First-principles data

ordered Si0.5Ge0.5 in P6_3/mmc was studied in WC (remark: doubtful: it includes the strain energy of another functional's geometry), where its energy relative to the Cm structure equals 264.3 meV/atom.
Within PBEsol, In1 Ni2 O6 Sb1 in R3 is found to have a lowest optical phonon at the zone centre (negative if imaginary) of 147.0 cm⁻¹.
WReO6 in P4/mmm (on the lattice of WMoO6) was studied in PBE, where its density of states within about 0.2 eV of the Fermi level equals 0.168 states/eV per atom.
Ge2 Pb1 Sn1 in P3m1 was studied in PET-OMat-S (machine-learned potential), where its volume equals 31.7 Å³/atom.
chalcopyrite copper aluminum disulfide in I-42d (-2% uniaxial strain along [001]) was studied in LDA, where its theoretical smallest direct gap equals 1.792 eV. As measured, unstrained CuAlS2 (chalcopyrite, I-42d) has a band gap of 3.5 eV (298 K).
MnZnO2 in Pmc21 was studied in PBE (remark: doubtful), where its density of states within about 0.2 eV of the Fermi level equals 0.063 states/eV per atom and its spin polarisation near the Fermi level equals 74.83 %.
A 2D sheet of C5 Si3 was studied in rSCAN, where its theoretical band gap equals 0.88 eV.
Within PBE, Ge2 Si2 V1 W1 in P4mm is found to have a density of states within about 0.2 eV of the Fermi level of 0.337 states/eV per atom.
ordered Hf0.5Zr0.5Si in Cmmm was studied in PET-OMAD-S (machine-learned potential) (remark: without LO-TO splitting), where its highest zone-center phonon frequency equals 333 cm-1.
Within SevenNet-l3i5 (machine-learned potential), Cd2 Li4 Pb1 Sn1 in R-3m (remark: without LO-TO splitting) is found to have a highest zone-center phonon frequency of 260 cm-1.
Within PBE, 4H-zinc sulfide (-1.5% biaxial strain in the (0001) plane) (remark: without LO-TO splitting) is found to have a highest zone-center phonon frequency of 331 cm-1. In experiments on unstrained ZnS (F-43m), the highest zone-centre phonon is 277 cm⁻¹ (Raman scattering at room temperature).
Within PBE+D3(BJ), As1 Cl1 Ta1 in P-6m2 (P-6m2 order with 33% unlike pairs) is found to have a lattice constant a of 3.087 Å, a lattice constant c of 14.06 Å, a density of 8.341 g/cm³ and a mean distance to the nearest neighbour of 2.620 Å.
As2 C1 Ca3 Ti1 in P-6m2 was studied in optB88-vdW, where its net magnetic moment equals 0.16 μB/atom.
Al1 Cr1 Hf1 N3 in I4mm was studied in WC, where its net magnetic moment equals 0.40 μB/atom.
Cs1 F13 Sb4 in I-4 was studied in PBEsol, where its elastic constant C13 equals 14.92 GPa, its elastic constant C33 equals 39.57 GPa, its elastic constant C44 equals 10.03 GPa, its Poisson's ratio (Hill average) equals 0.315, its longitudinal speed of sound in a polycrystal equals 2.511 km/s and its transverse speed of sound in a polycrystal equals 1.304 km/s.
K2NiO2 in I4/mmm (-2.4% biaxial strain in the (001) plane) was studied in PW91, where its net magnetic moment equals 0.40 μB/atom.
Within r2SCAN, Ta2NbMoCo8 in P3m1 is found to have a density of states within about 0.4 eV of the Fermi level of 1.098 states/eV per atom, a spin polarisation near the Fermi level of -29.22 % and a largest spin moment on one atom of 1.905 μB.
Co1 Ni1 Si4 in P4/mmm (-4.5% biaxial strain in the (001) plane) was studied in r2SCAN, where its volume equals 12.2 Å³/atom.
Within Stillinger-Weber (force field), ordered ZnSe0.5Te0.5 in P3m1 (remark: without LO-TO splitting) is found to have a highest zone-center phonon frequency of 314 cm-1.
lithium monoboride (LiB) in P6_3/mmc was studied in r2SCAN, where its density of states within about 0.2 eV of the Fermi level equals 0.142 states/eV per atom.
Within PBEsol, AlTaO4 in C2/c (+1.5% biaxial strain in the (001) plane) is found to have a theoretical smallest direct gap of 3.359 eV.
Within PBE, TaNb3N4 in Pmm2 is found to have a volume of 10.9 Å³/atom.
Within CHGNet 0.3.0 (machine-learned potential), a sheet of Ge2SSe (+4% uniaxial strain along a shortest lattice vector) (remark: doubtful: it relaxed to a cell whose proportions differ from the given one's by over 8%) is found to have a lowest optical phonon at the zone centre (negative if imaginary) of 18.66 cm⁻¹.
Within PET-OMAD-S (machine-learned potential), ordered Si0.5Ge0.25Sn0.25 in P3m1 (-1.5% uniaxial strain along [1-100]) is found to have a lowest optical phonon at the zone centre (negative if imaginary) of 45.09 cm⁻¹.